Calculated properties

Within DFT-PBE, Cd3Hg2S4Se [No. 160] is found to have a lattice constant a of 4.249 Å, a lattice constant c of 51.96 Å, a density of 5.798 g/cm³, a mean distance to the nearest neighbour of 2.583 Å and a shortest distance between two atoms of 2.564 Å.

A substitutional tin impurity at the antimony site in BiSbSeTe2 [No. 160] (under +2.4% of biaxial strain in the (0001) plane, 25% Sn) was studied in PBE+D3(BJ), where its lattice constant a equals 4.346 Å, its lattice constant c equals 28.63 Å, its mean distance from the doped site to its 6 nearest neighbours equals 3.041 Å and its change in volume per atom equals -0.312 %.

Within DFT-r2SCAN, a substitutional nitrogen impurity at the oxygen site (4-fold site) in CsSbP2O8 [No. 147] (12.5% N) is found to have a lattice constant a of 4.862 Å, a lattice constant c of 9.459 Å, a mean distance from the doped site to its nearest neighbour of 1.583 Å and a change in volume per atom of 2.992 %.

Within DFT-r2SCAN, Mg3Zn2S5 [I4/mmm] is found to have a lattice constant a of 3.641 Å and a lattice constant c of 25.75 Å.

Within DFT-r2SCAN, Cr substituting for Ni (site 3 of 3) in Rb4Pd3Ni3S8 [C2] (1 in 6) is found to have a lattice constant a of 5.896 Å, a lattice constant b of 27.41 Å, a lattice constant c of 6.058 Å, a mean distance from the doped site to its 4 nearest neighbours of 2.374 Å and a change in volume per atom of 1.176 %.

Within PBE+D3(BJ), a substitutional germanium impurity at the gallium site (site 3 of 4) in Ga4TeSe2S [No. 156] (1 in 16) is found to have a lattice constant a of 3.825 Å, a lattice constant c of 15.82 Å, a mean distance from the doped site to its 4 nearest neighbours of 2.614 Å and a change in volume per atom of -0.227 %.

Within r²SCAN+D3(BJ), Ta2Se [No. 129] is found to have a lattice constant a of 3.367 Å and a lattice constant c of 9.913 Å. As measured, it has a = 3.375, c = 9.832 Å (diffraction).

In2AlP2As [No. 156] was studied in DFT-PBEsol, where its lattice constant a equals 4.100 Å, its lattice constant c equals 10.08 Å, its density equals 4.452 g/cm³, its mean distance to the nearest neighbour equals 2.489 Å and its shortest distance between two atoms equals 2.447 Å.